Computed values

rhombohedral Eu2CuZn in R3m
functional: PET-OMat-S (machine-learned potential)
remark: doubtful: it includes the strain energy of another functional's geometry
heat of formation: -0.2 eV/atom

Ir3In in Pm-3m
functional: RPA@r2SCAN
heat of formation: 0.1 eV/atom

tetragonal Ir2PdGa3 in P4/mmm
functional: MACE-MPA-0 (machine-learned potential)
heat of formation: -0.5 eV/atom

monoclinic K4AuBr2Cl in P2/m
functional: DFT-PBEsol
heat of formation: -1.4 eV/atom

LiZn2GaCd in I-4m2
functional: DFT-r2SCAN
heat of formation: 0.0 eV/atom

tetragonal In4PAsN2 in P-42m
functional: DFT-r2SCAN
heat of formation: -0.1 eV/atom

GeS2 in I-42d
functional: DFT (LDA)
remark: doubtful: it includes the strain energy of another functional's geometry
heat of formation: -0.4 eV/atom
observed: GeS2 (P21/c): formation enthalpy -125 kJ/mol, or -0.431 eV per atom (at 298 K, by fluorine bomb calorimetry)

Sc3Tl2InTe6 in C2/m
functional: PET-MAD-S 1.6 (machine-learned potential)
heat of formation: -1.1 eV/atom

Ta4WN5 in P-6m2
functional: DFT-r2SCAN
heat of formation: -1.1 eV/atom

cubic AuAgSn in F-43m
functional: DFT-PBEsol
heat of formation: -0.1 eV/atom

cubic LiYCu4 in F-43m
functional: DFT-r2SCAN
heat of formation: -0.2 eV/atom

CaLa2Cu in R-3m
functional: optB88-vdW
remark: doubtful: it includes the strain energy of another functional's geometry
heat of formation: 0.0 eV/atom

rhombohedral GaAl6As5P2 in R3m
functional: DFT-r2SCAN
heat of formation: -0.6 eV/atom

cubic Hf3Te in Pm-3n
functional: SCAN+rVV10
heat of formation: -0.3 eV/atom

triclinic ZnGa2STe2Se in P1
functional: PBEsol+D3(BJ)
heat of formation: -0.5 eV/atom

CdTa3B8 in P6/mmm
functional: PET-OMat-S (machine-learned potential)
heat of formation: -0.4 eV/atom

hexagonal ScHBrI in P6_3mc
functional: PET-MAD-S 1.6+D3(BJ) (machine-learned potential)
heat of formation: -1.5 eV/atom

NbHfS4 in P-6m2
functional: MS-B86bl
remark: doubtful: it includes the strain energy of another functional's geometry
heat of formation: -1.1 eV/atom

K5AuP2 in R-3m
functional: DFT (LDA)
remark: doubtful: it includes the strain energy of another functional's geometry
heat of formation: -0.4 eV/atom

tetragonal Ge3S2Se in P4/mmm
functional: DFT-r2SCAN
heat of formation: -0.1 eV/atom

Nb2Ag in I4/mmm
functional: DFT-r2SCAN
heat of formation: 0.1 eV/atom

orthorhombic CaRhAg in Imma
functional: DFT-r2SCAN
heat of formation: -0.3 eV/atom

tetragonal SrZnAsF in P4/nmm
functional: DFT (LDA)
heat of formation: -2.0 eV/atom

tetragonal Ti4IrPt in P4/mmm
functional: DFT-HSE06
heat of formation: -0.8 eV/atom